Calculations on PdNiSi [P4/nmm] with PBEsol (remark: without LO-TO splitting) yield a highest Γ-point phonon frequency of 438 cm⁻¹.

With PBEsol, we obtain for intermetallic V5Fe [Cmmm] (remark: without LO-TO splitting) a highest Γ-point phonon frequency of 320 cm⁻¹.

Calculations on CTe2 [P42/mnm] (at 2 GPa) with r2SCAN+rVV10 (remark: without LO-TO splitting) yield a highest Γ-point phonon frequency of 1116 cm⁻¹.

Calculations on C6H21AlN3P [Cc] with PET-OMAD-S+D3(BJ) (machine-learned potential) (remark: without LO-TO splitting) yield a highest Γ-point phonon frequency of 3038 cm⁻¹.

Calculations on Ca2AlNbO6 (calcium aluminum niobium oxide) [Fm-3m] with SevenNet-l3i5 (machine-learned potential) (remark: without LO-TO splitting) yield a highest Γ-point phonon frequency of 864 cm⁻¹.

Calculations on PtPd5 [P-62m] with MACE-MPA-0 (machine-learned potential) (remark: without LO-TO splitting) yield a highest Γ-point phonon frequency of 189 cm⁻¹.

Experimentally, CClN (Pmmn) at ambient pressure has a highest zone-centre phonon of 2210 cm⁻¹ (polycrystal, 78 K, Raman). Calculations on CClN [Pmmn] (at 3 GPa) with rVV10 (remark: without LO-TO splitting) yield a highest Γ-point phonon frequency of 2232 cm⁻¹.

Calculations on a sheet of SnTiS2Se2 with PBEsol (remark: without LO-TO splitting) yield a highest Γ-point phonon frequency of 343 cm⁻¹.

Calculations on ordered AgCl0.5I0.5 [P3m1] (+0.5% uniaxial deformation along [11-20]) with PBEsol (remark: without LO-TO splitting) yield a highest Γ-point phonon frequency of 187 cm⁻¹.

With PBEsol, we obtain for MnCoZrSi2 (manganese cobalt zirconium silicide) [I-4m2] (remark: without LO-TO splitting) a highest Γ-point phonon frequency of 445 cm⁻¹.

Calculations on intermetallic YTiVIr2 [I-4m2] with HSE03 (remark: without LO-TO splitting) yield a highest Γ-point phonon frequency of 306 cm⁻¹.

Calculations on GdSbO4 [I41/a] with r2SCAN (remark: without LO-TO splitting) yield a highest Γ-point phonon frequency of 733 cm⁻¹.

Calculations on MgSn5Te6 (magnesium tin telluride) [C2/m] with MACE-MPA-0 (machine-learned potential) (remark: without LO-TO splitting) yield a highest Γ-point phonon frequency of 148 cm⁻¹.

With rVV10, we obtain for C10H16N2O2 [P-1] (at 1.5 GPa) (remark: without LO-TO splitting) a highest Γ-point phonon frequency of 3333 cm⁻¹.

Calculations on Pt3Se4 (platinum selenide) [C2/m] with MACE-MPA-0 (machine-learned potential) (remark: without LO-TO splitting) yield a highest Γ-point phonon frequency of 181 cm⁻¹.

Calculations on VPO5 [P42/mbc] (+2% uniaxial strain along [001]) with r2SCAN (remark: without LO-TO splitting) yield a highest Γ-point phonon frequency of 1206 cm⁻¹.